DFT results

According to optB86b-vdW, the (1 0 0) face of white tin (Sn) (8.7 Å thick) has a N(E) within ~0.2 eV of EF of 0.567 states/eV per atom.
According to PBE, the (10-10) face of trigonal Sn₃SeTe₂ [P-3m1] (3.8 Å thick) has an E_vac − EF of 4.06 eV.
At the HSE06 level, trigonal Cu₂InAlO₄ [P-3m1] shows a calculated widest DOS gap near the Fermi level EF of 1.994 eV and a calculated highest occupied to lowest unoccupied eigenvalue gap of 1.994 eV.
At the PBEsol level, the (11-20) face of hexagonal TaMoCN [P-6m2] (5.4 Å thick) shows a surface formation energy of 1.22 J/m².
At the PET-OMat-S (machine-learned potential) level, Pb incorporated on the In sublattice (site 5 of 6) in monoclinic In₆Al₂N₇As [Cm] (1 out of 12) shows a substitutional energy of 1.89 eV.
According to PBE, the (0 0 1) face of GdFeO3-type SrRuO₃ (5.5 Å thick) has a N(E) within ~0.2 eV of EF of 0.964 states/eV per atom.
At the PBEsol level, a neutral Mg vacancy in B2 AuMg [Pm-3m] (32-atom cell) shows a N(E) within ~0.4 eV of EF of 0.274 states/eV per atom.
At the PBEsol level, the (1 0 0) face of tetragonal Pb₄TeSSe₂ [I4/mmm] (9.2 Å thick) shows a calculated smallest direct gap of 0.342 eV.
When bulk CaSb2O6 (layered structure, P-31m) is measured, the band gap is 3.6 eV. According to HSE06, the (11-20) face of rosiaite-type CaSb₂O₆ (5.3 Å thick) has a calculated energy gap of 3.97 eV.
According to SevenNet-0+D3(BJ) (machine-learned potential), rhombohedral AlInGa₂O₆ [R3] has a ΔEf of -2.14 eV/atom.
At the LDA level, a neutral Sn-on-Cd antisite in Cd2Sn3O8 [C2/m] (26-atom cell, from the pure elements) (remark: doubtful: it includes the strain energy of another functional's geometry) shows a formation enthalpy of 0.00 eV.
According to MACE-MPA-0 (machine-learned potential), the (100) surface of Zn5S2Se2Te [Imm2] (6.0 Å film) has a surface formation energy of 0.32 J/m².
According to PBEsol, monoclinic TaW₆ [C2/m] has a N(E) within ~0.2 eV of EF of 0.393 states/eV per atom, a polycrystalline shear modulus in the Voigt-Reuss-Hill approximation of 146.8 GPa, a Hill Young's modulus EH of 380.0 GPa, a Poisson's ratio from the Hill-averaged bulk and shear moduli of 0.294, a speed of sound (longitudinal, polycrystalline) of 5.126 km/s and a S-wave velocity of the polycrystalline material of 2.770 km/s.
At the HSE06@PBE level, the (1 0 1) face of tetragonal LaBiOSe₂ [P4/nmm] (7.9 Å thick) shows an electron affinity χ of 3.98 eV.
At the PET-OMat-S (machine-learned potential) level, In7As2Sb5 [R3m] shows a bulk modulus K of 39 GPa.
At the PBE level, a 2D form of Hf₂TiS₆ shows an electron affinity χ of 5.50 eV.
At the PBE+D3(BJ) level, monoclinic Sb₄Se₃Te₃ [Pm] shows a directionally averaged hole effective mass (harmonic mean) of 0.695 m₀.
According to r2SCAN, the (1 0 0) face of orthorhombic Ti₂Mo₂CN [Imm2] (8.4 Å thick) has a calculated energy gap of 0.00 eV.
At the PBEsol level, the (0 0 1) face of cubic WAl₁₂ [Im-3] (7.6 Å thick) (remark: doubtful: it includes the strain energy of another functional's geometry) shows a surface formation energy of 1.39 J/m².
According to PBE, the neutral Sb vacancy in trigonal Ga₃SbAs₂ [P3m1] (24 atoms per supercell) has an average displacement of first-nearest-neighbor atoms away from the defect site of -0.143 Å and a largest displacement of a host atom of 0.628 Å.
Experiment gives SiO2 (amorphous) an ionisation energy of 9.4 eV. At the LDA level, the (0 0 1) face of alpha-cristobalite SiO₂ [P4₁2₁2] (10.6 Å thick) shows a VBM depth below vacuum of 8.38 eV.
In the lab, Al (Fm-3m) shows a volume of 16.41 Å³/atom (diffraction). At the PBE level, α-Al shows a mean atomic volume of 16.5 Å³ per atom.
Experiment gives InSe (P-6m2) an optical gap of 1.9 eV (film, 2 layers, 300 K, photoluminescence). At the PBEsol+D3(BJ) level, a 2D form of epsilon-InSe (1L nanosheet) shows a calculated smallest direct gap of 1.643 eV.
At the PBEsol level, the (010) surface of TaNbC2 [R-3m] (4.7 Å film) shows a N(E) within ~0.2 eV of EF of 0.592 states/eV per atom.